DFT-r2SCAN gives RhNiSe4 (P21/c) a volume of 18.2 Å³/atom. r2SCAN+U+rVV10 predicts that Fe3(OH)9·H2O (P21) has a volume of 7.8 Å³/atom. DFT-r2SCAN predicts that NiTi2NbN5 (C2/m) has a density of 5.38 g/cm³, an energy above competing phases of 93 meV/atom, a cohesive energy of 6.05 eV/atom and a states at Fermi level of 0.31 per eV per atom. DFT-r2SCAN gives V6SbP (Pmna) a density of 7.06 g/cm³, an energy above competing phases of 38 meV/atom, a cohesive energy of 4.71 eV/atom and a states at Fermi level of 0.47 per eV per atom. DFT-r2SCAN predicts that Li2Ti2Te3 (P63/mmc) has a density of 4.97 g/cm³, an energy above competing phases of 110 meV/atom and a cohesive energy of 3.63 eV/atom. DFT-HSE06 gives VMgO2 (P2/c) a computed band gap of 3.23 eV. DFT-HSE06 predicts that Al3InO6 (Pnma) has a net moment of 0.00 μB/atom. DFT-r2SCAN gives PtMn3B (Pm-3m) a volume of 13.2 Å³/atom. DFT-r2SCAN gives Ag3Hf2B3 (Imm2) a volume of 13.7 Å³/atom. DFT-HSE06 gives Re3La2O9 (P63/m) a volume of 13.2 Å³/atom. PET-MAD, harmonic, on a structure that the potential relaxed and DFT didn't predicts that Au3Ni2Y (C2221) has a lowest optical phonon at Γ (negative if imaginary) by a learned potential of 55 cm⁻¹, a highest phonon at Γ without the LO shift by a learned potential of 277 cm⁻¹, a lowest phonon among the waves that double the cell (negative if imaginary) by a learned potential of 40 cm⁻¹, a most imaginary phonon (negative, or 0 if there is none) by a learned potential of 0 cm⁻¹, a top of the phonon spectrum by a learned potential of 277 cm⁻¹ and a mean phonon frequency by a learned potential of 125 cm⁻¹. DFT-r2SCAN gives TiGe3N5 (R3m) an energy of formation of -0.36 eV/atom. DFT-HSE06 gives NaAlC2O6 (R-3) a net moment of 0.00 μB/atom. DFT-HSE06 gives VAl2O4 (P4122) a volume of 9.5 Å³/atom. DFT-r2SCAN gives Ga2Co21B6 (Fm-3m) a volume of 9.7 Å³/atom. r2SCAN+rVV10 predicts that In3Pd3Mg3Sb8 (R3m) (nonmagnetic calculation) has an energy of formation of -0.37 eV/atom. DFT-r2SCAN predicts that AlMn2NiLi2O8 (C2/m) has a bulk modulus of 152 GPa. DFT-r2SCAN gives Li2Ti2VN5 (P-1) a volume of 10.8 Å³/atom. r2SCAN+rVV10 gives KCsP2 (P212121) a volume of 31.3 Å³/atom. DFT-r2SCAN gives TaGaO2 (Pmma) a net moment of 0.00 μB/atom. DFT-r2SCAN gives Cu2Mn5LiKAs5 (P4/nmm) an energy of formation of -0.47 eV/atom. DFT-PBEsol predicts that CuAl2-type iron digermanide has a largest atomic moment of 1.28 μB, a magnetisation of 0.00 T, a size of the spin polarisation at Fermi level of 0.00 % and a lead of parallel spins over the best other order of -23 meV per magnetic atom. Measurements on it find an ordered moment of 1.2 μB (tetragonal Al2Cu type, for Fe). r2SCAN+rVV10 gives Cs2Ag2HgAs2 (C2/m) (no spin) a computed band gap of 1.78 eV. DFT-r2SCAN predicts that LaAlSi2 (P-3m1) has a computed band gap of 0.00 eV. r2SCAN+rVV10 gives Bi2PbAg2Ba4Te4Se2 (R-3m) a bulk modulus of 38 GPa. DFT-r2SCAN gives low cristobalite (silica) a volume of 14.2 Å³/atom. As measured, it has a volume of 14.40 Å³/atom (338 K, diffraction). DFT-r2SCAN gives Sc2Mg3N4 (P63/mmc) a volume of 11.9 Å³/atom. r2SCAN+rVV10 gives Pt2TeSe4 (P-3) an energy of formation of -0.35 eV/atom. DFT-r2SCAN gives Fe2Ni2BaN4 (P21/m) a volume of 12.9 Å³/atom. DFT-r2SCAN gives LaMnCoSi2 (P4/nmm) (remark: the magnetic order is undecided) a largest atomic moment of 3.60 μB, a magnetisation of 0.08 T, a size of the spin polarisation at Fermi level of 12 % and a lead of parallel spins over the best other order of -106 meV per magnetic atom. r2SCAN+rVV10 predicts that lanthanum oxyselenide (P-3m1) has an energy of formation of -3.43 eV/atom. DFT-r2SCAN gives SrZrSi (P2/m) (remark: the magnetic order is undecided) a net moment of 0.02 μB/atom.